Computed values

Compound & Symmetry & System & measured & Method & Remark & Result \\
\hline
Ni3AgN & Pm-3m & +1.5% biaxial strain in the (001) plane & - & r²SCAN & - & lowest optical phonon at the zone centre (negative if imaginary) 143.6 cm⁻¹ \\
AgCu & Pm-3m & on the lattice of PdCu & - & r²SCAN & - & mean distance to the nearest neighbour 2.584 Å; mean distance from the Ag site to its 8 nearest neighbours 2.584 Å \\
Hg1 O5 Zn4 & I4/m, No. 87 & - & - & LDA & - & energy of formation -1.47 eV/atom \\
Ga2AlP2As & I-4m2 & -2.25% biaxial strain in the (001) plane, other dimensions held & - & r2SCAN-L & - & energy relative to the unstrained cell 15.08 meV/atom; mean in-plane stress, positive in tension -4.530 GPa \\
In4Al2AsPSb4 & C2 & at 2 GPa & - & LDA & doubtful: the gap is so narrow that the bands may be crossed or inverted & calculated band gap 0.08 eV \\
TiTaMnPt & F-43m & - & - & HSE06 & - & calculated band gap 0.00 eV \\
C4 Ge1 Pb2 Si3 & R3m, No. 160 & pressurized to 6 GPa & - & GGA-PBEsol & - & lowest optical phonon at the zone centre (negative if imaginary) 43.07 cm⁻¹ \\
Ag1 Li1 Te2 Zn1 & P3m1, No. 156 & same cell size and shape as NaLiZnTe2 & - & r²SCAN & without LO-TO splitting & top optical phonon 303 cm-1 \\
GaAsO4 & I41/amd & - & - & r²SCAN & without LO-TO splitting & top optical phonon 925 cm-1 \\
Au1 Ba2 Zn1 & P3m1, No. 156 & - & - & r²SCAN & - & resistivity times mean free path, ρλ (along c) 17.71 10⁻¹⁶ Ω m² \\
Al1 Ga4 N5 & I-4m2, No. 119 & same cell size and shape as In4AlN5 & Al0.2Ga0.8N (alloy, wurtzite, P63mc): band gap = 3.88 eV (film, 295 K, optical transmission) & GGA-PBEsol & - & calculated band gap 0.51 eV \\
CdZn3O4 & R3m & -2.4% biaxial strain in the (11-20) plane & - & HSE06 & - & strain normal to the (11-20) plane 2.582 % \\